{"compound": "GeSi9", "space_group": "R3m", "system": "+3% biaxial strain in the (0001) plane", "method": "SevenNet-0 (machine-learned potential)", "V/N [Å³ per atom]": 22}
{"compound": "trigonal titania", "space_group": "P3121, No. 152", "experiment": "TiO2 (P42/mnm): volume 10.40 Å³/atom (diffraction)", "method": "WC", "V/N [Å³ per atom]": 19}
{"compound": "rhombohedral CoAl5", "space_group": "R-3c, No. 167", "method": "EAM (force field)", "V/N [Å³ per atom]": 15}
{"compound": "CsCl-type CoGa", "experiment": "volume 11.92 Å³/atom (diffraction)", "method": "DFT (r2SCAN)", "V/N [Å³ per atom]": 11}
{"compound": "trigonal TaW3S4Se4", "space_group": "P3m1, No. 156", "method": "PBE+D3(BJ)", "V/N [Å³ per atom]": 19}
{"compound": "orthorhombic Ti2WGe6", "space_group": "C222, No. 21", "system": "(001) plane strained biaxially by +1.5%", "method": "MACE-MPA-0 (machine-learned potential)", "V/N [Å³ per atom]": 16}
{"compound": "tetragonal YInBN3", "space_group": "I4mm, No. 107", "method": "DFT (PBE)", "V/N [Å³ per atom]": 13}
{"compound": "LiTaO3", "space_group": "R-3c", "system": "-1% uniaxial strain along [0001]", "experiment": "unstrained LiTaO3 (R3c): volume 10.56 Å³/atom (diffraction)", "method": "CHGNet 0.3.0 (machine-learned potential)", "V/N [Å³ per atom]": 11}
{"compound": "thortveitite-type indium disilicate", "system": "(100) plane strained biaxially by +1.5%", "experiment": "unstrained In2Si2O7 (C2/m): volume 11.89 Å³/atom (300 K, diffraction)", "method": "PBE+D3(BJ)", "V/N [Å³ per atom]": 13}
{"compound": "monoclinic W3Ag", "space_group": "P2/m, No. 10", "method": "MACE-MPA-0 (machine-learned potential)", "V/N [Å³ per atom]": 16}
{"compound": "InGaNAs", "space_group": "P3m1", "system": "+2.4% uniaxial strain along [11-20]", "method": "DFT (PBEsol)", "V/N [Å³ per atom]": 19}
{"compound": "1T-palladium ditelluride", "system": "at 1.5 gigapascals", "experiment": "PdTe2 (P-3m1) at ambient pressure: volume 23.90 Å³/atom (113 K, diffraction)", "method": "DFT (PBEsol)", "V/N [Å³ per atom]": 23}
{"compound": "orthorhombic FeNiB", "space_group": "Fmmm, No. 69", "system": "(100) plane strained biaxially by -1.5%", "method": "MACE-MPA-0 (machine-learned potential)", "V/N [Å³ per atom]": 9}
{"compound": "monoclinic Nb2TiVSe8", "space_group": "C2/m, No. 12", "method": "DFT (PBEsol)", "V/N [Å³ per atom]": 20}
{"compound": "CsCrP2Te7", "space_group": "C2", "method": "DFT (PBE)", "V/N [Å³ per atom]": 40}
{"compound": "VW2N3", "space_group": "P-6m2", "method": "rSCAN", "V/N [Å³ per atom]": 10}